Calculated properties

1. LaPdBi (F-43m), (100) surface: r²SCAN (remark: on (100), with the saddle 0.47 eV below the gas) r2SCAN activation energy for H2S dissociation from the gas phase 0.00 eV
2. In2WO6 (P212121), interstitial Ag: the study of a defect (r2SCAN, against HSE06's band edges) defect formation energy at mid-gap under the most favorable growth conditions 2.24 eV, formation energy of interstitial Ag at mid-gap, referenced to elemental Ag 2.24 eV
3. rhodium (Rh), NSP calculation: r²SCAN volume per atom 14 Å³ per atom; vs experiment: Rh (Fm-3m): volume 13.75 Å³/atom (diffraction)
4. (001)-oriented IrY3O surface (Cmcm, No. 63): r²SCAN E_surf 1.0 J m-2
5. Pb16FeZr15O48 (P1), (010) surface: r²SCAN (remark: perhaps lowered by a distortion) E_surf 0.9 J m-2
6. BeRu2W (Fm-3m, No. 225), element: Be: r2SCAN, harmonic lowest Γ-point optical phonon frequency (r2SCAN, negative if imaginary) 174 cm^-1, ω_max(Γ) (r2SCAN, no LO-TO splitting) 355 cm^-1, r2SCAN frequency of the softest cell-doubling mode (imaginary shown as negative) 104 cm^-1, largest imaginary phonon frequency (r2SCAN, given as negative, 0 if none) 0 cm^-1, phonon cutoff frequency from r2SCAN 395 cm^-1, phonon DOS centroid (r2SCAN) 231 cm^-1
7. (20-21)-oriented NiMn3 surface (P63/mmc, No. 194): r²SCAN work function φ 4.4 eV
8. Mn4YSi2 (Cmmm, No. 65): r²SCAN formation energy from the elements -0.4 eV per atom
9. V3Sc2O8 (C2/m, No. 12): r²SCAN bulk modulus K 145 GPa
10. (101)-oriented orthorhombic platinum silicide surface: r2SCAN+rVV10 E_surf 1.7 J m-2
11. TaHfAs (Pnma, No. 62), compare: mixture: LDA V0 (LDA) 17.05 Å³ per atom, energy of formation ΔEf (DFT-LDA) -0.782 eV per atom
12. YSe3 (Cmcm, No. 63): r2SCAN+D4 total magnetic moment per atom 0.0 μB per atom
13. α-BaZn2As2 (Pnma), (001) surface: r2SCAN+rVV10 E_surf 0.8 J m-2
14. Bi2NiHf4 (I4/mcm, No. 140): r²SCAN rigidity modulus 45 GPa, tensile modulus 115 GPa
15. Al2Ru (I4/mmm, No. 139): r²SCAN volume per atom 14 Å³ per atom
16. NbO5As (P4/n, No. 85): r²SCAN r2SCAN high-frequency relative permittivity 4.07
17. (001)-oriented SnHf3 surface (P42/n, No. 86): r2SCAN+rVV10 work function φ 4.3 eV
18. Al3PtPd3Si (R3, No. 146): r²SCAN calculated band gap Eg 0.0 eV
19. SnZnMg (F-43m, No. 216): r²SCAN rigidity modulus 30 GPa, tensile modulus 78 GPa
20. KUVO6 (P21/c): r²SCAN surface V_O formation energy 3.87 eV
21. defect chalcopyrite CdAl2Te4 (I-4), (100) surface: r²SCAN E_surf 0.4 J m-2
22. HgAu3Sr2 (Cm, No. 8): r2SCAN+rVV10 elongation of the equilibrium crystal shape 1.01, flatness of the crystal's equilibrium form 1.213, Wulff-shape surface energy Σγ_hkl A_hkl/ΣA_hkl 0.80 J m-2, formation energy of a 5 nm nanoparticle -0.547 eV per atom, sphericity (Wulff construction) 0.93
23. PrOs2P2 (P3221): r²SCAN ρ 10.68 g/cm3, decomposition energy (negative if stable) 22 meV per atom, DOS at EF 0.41 per eV per atom
24. B20 CoSi (P213), (100) surface: BEEF-vdW, on RPBE's structures BEEF-vdW hydrogen adsorption energy E_ads -0.04 eV, ΔE_CO* (BEEF-vdW) -1.77 eV, ΔE_H* − ΔE_CO* (BEEF-vdW) 1.73 eV
25. InYCa (P63/mmc, No. 194): r²SCAN (remark: −2.76 eV on another face) DFT-r2SCAN adsorption energy of atomic oxygen -3.567 eV
26. Bi2BaO4 (C2/m, No. 12): r2SCAN, at 0 K, by one route Ps 0 μC/cm²
27. Sn3SbSe6 (P21/m, No. 11): r2SCAN+rVV10 rigidity modulus 11 GPa, tensile modulus 29 GPa
28. ZnMg4Se5 (Cmc21, No. 36): r²SCAN total magnetic moment per atom 0.0 μB per atom
29. zinc blende aluminum phosphide, carriers: holes: HSE06 with spin-orbit coupling where it matters, at 300 K hole density-of-states effective mass (HSE06) 1.58 m_0
30. Ir3Se8 (R-3): r2SCAN+rVV10 bulk modulus K 100 GPa
31. (100)-oriented AgSrLiSiS4 surface (I-4, No. 82): r²SCAN ionization energy 5.9 eV
32. Nb8Zn15HgN24 (P1, No. 1): r2SCANh calculated band gap Eg 3.0 eV